{"compound": "Li2SnO3", "space_group": "Cmc21", "method": "PBEsol+D3(BJ)", "calculated E_g (direct) [eV]": 2.091}
{"compound": "Ni7Ge", "space_group": "P-6m2, hexagonal", "method": "HSE", "density of states within about 0.2 eV of the Fermi energy [states/eV per atom]": 0.261, "electron spin polarization in an energy window around E_F [%]": -11.74, "largest local spin magnetic moment μ_spin [μ_B]": 1.020}
{"compound": "Sn3PbO8", "space_group": "Pm", "method": "SCAN+rVV10", "optical absorption threshold at 10 per micron [eV]": 2.612, "R(589 nm) [%]": 18.21, "optical constant n at 589 nm": 2.455, "extinction coefficient k at 589 nm": 0.264, "optical constant n at 193 nm": 1.952, "extinction coefficient k at 193 nm": 0.643}
{"compound": "Ba2CePuO6", "space_group": "Fm-3m", "method": "HISS", "net spin moment [Bohr magnetons per atom]": 0.40}
{"compound": "In2Ga3Al2N7", "space_group": "R3m", "method": "GGA-PBEsol", "formation enthalpy [eV/atom]": -0.61}
{"compound": "MoW3Te8", "space_group": "P-1, triclinic", "method": "r2SCAN+D3(BJ)-ATM", "density of states within about 0.4 eV of the Fermi energy [states/eV per atom]": 0.239}
{"compound": "Ir21B6Sn2", "space_group": "Fm-3m", "system": "at 20 GPa", "method": "SCAN+rVV10", "density of states within about 0.4 eV of the Fermi energy [states/eV per atom]": 0.550}
{"compound": "NbAu2", "space_group": "P6/mmm, hexagonal", "method": "r²SCAN", "a [angstrom]": 4.661, "unit-cell edge length c [angstrom]": 2.748, "ρ [g/cm^3]": 15.64, "average distance from each atom to its closest neighbor [angstrom]": 2.710, "smallest first-neighbour distance of niobium [angstrom]": 2.748, "d_max from Nb to its first coordination shell [angstrom]": 3.022, "experiment": "a = 4.63, c = 2.73 Å (diffraction)"}